hybrid DFT (HSE06) gives As$_{4}$Ca$_{2}$CsRb$_{3}$Sr$_{2}$ [Fmm2] a calculated lowest direct bandgap of 1.895 eV.
evGW0@PBEsol predicts that BaBiO$_{6}$PbTa [Cm] has a calculated lowest direct bandgap of 2.995 eV.
DD-r2SCANH gives MgO (magnesium oxide) (+3.6% biaxial strain in the (110) plane) a calculated lowest direct bandgap of 7.599 eV. Experimentally, unstrained MgO (rock-salt, Fm-3m) has a band gap of 7.8 eV (approximate).
hybrid DFT (HSE06) gives ZnSiN2 [I-42d] (+3% biaxial strain in the (110) plane) a calculated lowest direct bandgap of 4.574 eV, a total energy per atom referenced to zero strain of 24.99 meV atom⁻¹ and a mean in-plane stress (negative in compression) of 12.57 GPa.
hybrid DFT (HSE06) predicts that Be$_{2}$S$_{4}$SeZn$_{3}$ [I$\bar{4}$m2] (+2.4% shear strain between [100] and [001]) has a calculated lowest direct bandgap of 3.883 eV.
DFT (r2SCAN) gives MgTe2 [Pnnm] a calculated lowest direct bandgap of 1.043 eV.
hybrid DFT (HSE06) gives AlB4N5 [R3m] (+1% biaxial strain in the (0001) plane) a calculated lowest direct bandgap of 5.659 eV.
hybrid DFT (HSE06) gives MgGeN2 [P63/mmc] a calculated lowest direct bandgap of 1.327 eV and a directionally averaged hole effective mass (harmonic mean) of 1.019 mₑ. Experimentally, MgGeN2 (Pna21) has a band gap of 4.28 eV (film, optical transmittance).
DD-r2SCANH predicts that defect chalcopyrite cadmium indium telluride [I$\bar{4}$] (at 4 GPa) has a calculated lowest direct bandgap of 1.852 eV. In experiments on CdIn2Te4 (I-4) at ambient pressure, the smallest direct gap is 1.25 eV.
hybrid DFT (HSE06) gives Hg$_{2}$MgSe$_{4}$Zn [R3m] (on the lattice of MgHg2ZnS4) a calculated lowest direct bandgap of 1.253 eV.
DFT-PBEsol predicts that Pb$_{3}$Se$_{5}$Zn$_{2}$ [C2/m] (on the lattice of Pb3Zn2S5) (remark: doubtful: the gap is so narrow that the bands may be crossed or inverted) has a calculated lowest direct bandgap of 0.056 eV.
DFT-PBEsol predicts that Al$_{3}$Ga$_{4}$InSb$_{8}$ [R3m] (remark: doubtful: the gap is so narrow that the bands may be crossed or inverted) has a calculated lowest direct bandgap of 0.035 eV.
hybrid DFT (HSE06) gives Cu$_{2}$LaLuO$_{2}$Se$_{2}$ [P4mm] (+2% biaxial strain in the (100) plane, other dimensions held) a calculated lowest direct bandgap of 1.900 eV.
GW (G0W0 from r2SCAN) gives BrCl$_{3}$Se$_{2}$Sr$_{4}$ [Cm] a calculated lowest direct bandgap of 5.513 eV.
SCAN0 predicts that Ga$_{3}$InN$_{4}$ [P$\bar{4}$m2] (+2.25% uniaxial strain along [100], other dimensions held) has a calculated lowest direct bandgap of 2.725 eV. In the lab, Ga3InN4 (alloy, P63mc) shows a band gap of 2.55 eV (film, 105 nm, 295 K, optical transmission).
LDA+SOC gives LaTe2 [C2/m] (-0.75% uniaxial strain along [100]) a calculated lowest direct bandgap of 0.889 eV.